DFT results

We ran r2SCAN+D3(BJ) on rhombohedral Cu2TeBr6 [R-3] (uniaxial [1-100] strain of +2.4%) and found that its elastic strain energy is 1.467 meV atom⁻¹ and its uniaxial stress (+ tensile, − compressive) is 0.677 GPa.
When hexagonal Zn6InZr2 [P6/mmm] is calculated with SCAN, the density of states N(E) averaged over approximately EF ± 0.2 eV is 0.440 states/eV per atom.
We ran r2SCAN+SOC on Zr3Rh [Pm-3n] and found that its density of states N(E) averaged over approximately EF ± 0.2 eV is 1.258 states/eV per atom.
We ran mBEEF on FrTl2NbS4 [I-42m] and found that its cell volume per atom is 34.2 Å³ per atom.
When monoclinic Zn6S5Te [Cm] (uniaxial [010] strain of -1%) is calculated with GGA-PBEsol, the cell volume per atom is 20.5 Å³ per atom.
When monoclinic ZrTeS4 [P2/m] is calculated with rVV10 (remark: doubtful), the CBM effective mass is 0.26 m_0.
When trigonal In2B4As3Sb3 [P3m1] is calculated with PET-OMAD-S (machine-learned potential), the cell volume per atom is 20.2 Å³ per atom.
When orthorhombic Zn3AgIr2 [Cmmm] is calculated with GGA-PBEsol, the bulk elastic modulus is 191 GPa.
We ran PET-OMat-S (machine-learned potential) on Mo2Ru4AgAl [R-3m] (-3.6% uniaxial strain along [0001]) and found that its softest optical mode frequency at q = 0 (negative if unstable) is 109.0 1/cm.
When monoclinic CoC2N2S2 [C2/m] (external pressure of 2 GPa) is calculated with HSE, the calculated bandgap energy is 2.59 eV. In the lab, CoC2N2S2 (C2/m) at ambient pressure shows a band gap of 3.2 eV (powder, diffuse reflectance).
When rhombohedral zinc tin antimonide (ZnSnSb2) [R3m] is calculated with PET-MAD-S 1.6 (machine-learned potential), the softest optical mode frequency at q = 0 (negative if unstable) is 37.48 1/cm.
When tetragonal BaFr2Cl4 [I4/mmm] (constrained to the Fr2PbCl4 lattice) is calculated with PET-MAD-S 1.6 (machine-learned potential), the softest optical mode frequency at q = 0 (negative if unstable) is -49.83 1/cm.
When ZrAuIn [F-43m] is calculated with HSE, the calculated smallest valence-to-conduction band gap at the same k-point is 0.888 eV.
We ran PBEsol+SOC on cubic AuNi7 [Fm-3m] and found that its density of states N(E) averaged over approximately EF ± 0.2 eV is 1.712 states/eV per atom, its largest on-site spin moment is 0.674 μ_B and its maximum on-site orbital magnetic moment (absolute value) is 0.062 μ_B.
We ran PET-MAD-S 1.6 (machine-learned potential) on orthorhombic MoTaN2 [Pmn21] and found that its bulk elastic modulus is 252 GPa.
When trigonal AgPt2B [P-3m1] is calculated with GGA-PBEsol, the intrinsic resistivity at 300 K is 16.7 micro-ohm cm.
When tetragonal SnCdLi2S4 [I-42m] (+3% biaxial strain parallel to (001)) is calculated with GGA-PBEsol, the calculated smallest valence-to-conduction band gap at the same k-point is 1.649 eV. Experimentally, unstrained SnCdLi2S4 (Pmn21) has a band gap of 3.26 eV (powder, diffuse reflectance).
We ran PET-OMat-S (machine-learned potential) on RuRhZnSn [F-43m] and found that its ΔEf is -0.28 eV/atom.
We ran SevenNet-0 (machine-learned potential) on monoclinic ordered TaNbVAs0.5P2.5 [Cm] and found that its polycrystalline transverse sound velocity is 2.788 km s⁻¹ and its Debye temperature from elastic constants is 373.7 K.
When tetragonal RhPdBaGe2 [I-4m2] is calculated with optB86b-vdW (remark: doubtful: it relaxed to a cell whose proportions differ from the given one's by over 8%), the ΔEf is -0.68 eV/atom.
When hafnon (hafnium silicate) (+1.5% biaxial strain parallel to (001)) is calculated with r²SCAN, the elastic strain energy is 6.042 meV atom⁻¹ and the mean in-plane normal stress in the tension-positive convention is 5.792 GPa.
We ran r2SCAN+rVV10 on tetragonal ZnCu2Au [I-4m2] and found that its cell volume per atom is 13.3 Å³ per atom.
We ran GGA-PBEsol on monoclinic Sn2GeSeS2 [Cm] and found that its density ρ is 5.405 g cm⁻³, its mean nearest-neighbour distance is 2.682 Å, its unit-cell parameter a is 20.93 Å, its unit cell dimension b is 4.008 Å, its lattice constant c is 7.038 Å and its β (conventional cell) is 109.4 degrees.
When orthorhombic ordered In0.5Al0.5P0.75Sb0.25 [Amm2] is calculated with GGA-PBEsol, the CBM effective mass is 0.12 m_0.